Formula & Space group & Case & experimental value & Method & Remark & Result \\
\hline
ZrCo4Ge6 & I-42m & (001) surface, 8.5 Å film & - & SevenNet-l3i5 (machine-learned potential) & - & surface formation energy 0.95 J/m² \\
Ag1 Au2 Rh1 Sc4 & R$\bar{3}$m, rhombohedral & (11$\bar{2}$0) face, d$_{slab}$ = 7.1 Å & - & DFT-r2SCAN & - & WF 3.57 eV \\
Au1 Pd3 Sb8 & R$\bar{3}$, rhombohedral & Bi replacing Sb (next to 1 Au, 2 Pd and 1 Sb), substituted fraction x = 1/16 & - & DFT-PBEsol & - & density of states within about 0.4 eV of the Fermi energy 0.364 states/eV per atom \\
F6 Hg1 Rh1 & R$\bar{3}$, rhombohedral & Au replacing Hg, substituted fraction x = 1/4 & - & DFT-HSE06 & doubtful: the run may have ended in a false, metastable or unconverged electronic or spin state & theoretical max. energy gap near E$_F$ 1.354 eV; theoretical electronic gap between occupied and empty levels 0.000 eV \\
Hg2ZnSTe2 & I-4m2 & (100) surface, 6.5 Å film & - & DFT-r2SCAN & - & surface formation energy 0.24 J/m² \\
Ga2 Rh3 V1 & P4/mmm, tetragonal & (110) face, d$_{slab}$ = 8.0 Å & - & DFT-r2SCAN & - & surface formation energy 1.83 J/m² \\
3R beta-CuCNS & - & Sb replacing C, substituted fraction x = 1/8 & - & MACE-MPA-0 (machine-learned potential) & doubtful & ΔE$_{sub}$ 1.85 eV \\
Ba2 O5 W1 & Pnma, orthorhombic & Au replacing W, substituted fraction x = 1/4 & - & DFT-HSE06 & doubtful: it includes the strain energy of another functional's geometry & ΔE$_{sub}$ 12.50 eV \\
Fe9 Ge1 & C2/m, monoclinic & - & - & DFT-PBEsol & - & theoretical energy band gap 0.00 eV \\
Al2 Nb1 Ta2 & - & thin film exposing the (100) face, thickness ≈ 14 Å, indices referred to the ordered cell, In substituted for the outermost Al & - & rMS-RPBEl & - & theoretical energy band gap 0.00 eV \\
Ca1 Co1 F4 & I4$_1$/a, tetragonal & (001) face, d$_{slab}$ = 5.5 Å & - & DFT (LDA) & - & magnetic moment per atom 0.50 μB per atom \\
As1 In2 P1 S6 & Imm2, orthorhombic & - & - & revTPSS & doubtful: it includes the strain energy of another functional's geometry & mixing energy relative to InPS$_3$ and InAsS$_3$ in the Immm structure 1.523 meV/atom \\
Cd3 Hg1 S2 Se1 Te1 & Amm2, orthorhombic & - & - & PET-OMat-S (machine-learned potential) & - & bulk elastic modulus 44 GPa \\
Au4 In1 Mg1 Sc2 & R$\bar{3}$m, rhombohedral & - & - & SOGGA & doubtful: it includes the strain energy of another functional's geometry & formation energy -0.69 eV per atom \\
Ga1 La1 O4 Sr1 & I4mm, tetragonal & (100) face, d$_{slab}$ = 5.8 Å & - & r²SCAN+D3(BJ)-ATM & - & conduction band minimum below the vacuum level 1.82 eV \\
Ag2 Cu1 & P4/nmm, tetragonal & Pd replacing Ag (13-fold site), substituted fraction x = 1/16 & - & DFT-PBEsol & - & density of states within about 0.4 eV of the Fermi energy 0.287 states/eV per atom \\
Ba1 Co2 O5 Y1 & P4/mmm, tetragonal & - & - & BEEF-vdW & - & density of states within about 0.4 eV of the Fermi energy 0.757 states/eV per atom; spin polarisation near the Fermi level -48.95 %; max. atomic spin moment m$_s$ 1.917 μB \\
Cd4Zn2SeS3Te2 & Cm & - & - & MACE-MPA-0 (machine-learned potential) & - & average volume per atom 28.2 Å^3/atom \\
Co1 Ni2 W1 & I4/mmm, tetragonal & - & - & r²SCAN-L & doubtful: it includes the strain energy of another functional's geometry & formation energy -0.01 eV per atom \\
Ca1 Cr2 O8 Sr1 & I$\bar{4}$m2, tetragonal & (100) face, d$_{slab}$ = 11.1 Å & - & SG4 & doubtful: it includes the strain energy of another functional's geometry & surface formation energy 0.24 J/m² \\
Ag1 Ca2 & - & thin film exposing the (10$\bar{1}$0) face, thickness ≈ 7 Å, Mg substituted for the outermost Ca & - & HSEsol & - & WF 3.15 eV \\
Ga1 In3 P4 & R3m, rhombohedral & Zn replacing In (site 2 of 6), substituted fraction x = 1/18 & In0.75Ga0.25P (P63mc): band gap 1.6 eV (nanostructure, 10 K, photoluminescence assigned to band-to-band emission) & r²SCAN+rVV10 & - & theoretical max. energy gap near E$_F$ 0.700 eV; theoretical electronic gap between occupied and empty levels 0.000 eV \\
Al1 Cu2 Sc3 & P4/mmm, tetragonal & (101) face, d$_{slab}$ = 12.3 Å & - & WC & doubtful: it includes the strain energy of another functional's geometry & surface formation energy 1.89 J/m² \\
Fe5 Ni1 Pd3 Pt1 & P4mm, tetragonal & (110) face, d$_{slab}$ = 5.6 Å & - & HSE03 & - & density of states within about 0.2 eV of the Fermi energy 0.332 states/eV per atom; spin polarisation near the Fermi level -33.98 %; max. atomic spin moment m$_s$ 3.600 μB \\
Ag3Br2Cl2 & P-1 & (100) surface, 7.8 Å film & - & DFT-r2SCAN & - & VBM depth below vacuum 6.60 eV \\
MgCuZn2Se4 & I-42m & - & - & DFT-PBEsol & - & bulk elastic modulus 62 GPa \\
Li1 Na1 S1 & P4/nmm, tetragonal & Pb replacing Na, x_Pb = 25% & - & r²SCAN+rVV10 & - & total spin magnetic moment of the cell 1 μB; max. atomic spin moment m$_s$ 0.338 μB \\
S1 Sc3 Se2 & Immm, orthorhombic & (100) face, d$_{slab}$ = 9.4 Å & - & N12 & doubtful: it includes the strain energy of another functional's geometry & surface formation energy 0.90 J/m² \\
Fe1 Mn5 & Cmmm, orthorhombic & (010) face, d$_{slab}$ = 10.6 Å & - & PBEsol+DMFT & - & largest persistent d-electron local moment in the paramagnet 2.657 μB; maximum equal-time d-shell moment 3.106 μB \\
Ni1 P1 Rh1 & P4/nmm, tetragonal & - & - & r²SCAN+rVV10 & - & density of states within about 0.4 eV of the Fermi energy 0.178 states/eV per atom \\
Ge4Ga4Bi4Se3S & P3m1 & - & - & r²SCAN+D3(BJ) & doubtful & m$_h$* (harmonic average over directions) 0.257 m₀ \\
In5 Rh2 & C2/m, monoclinic & - & - & DFT-PBEsol & - & formation energy -0.29 eV per atom \\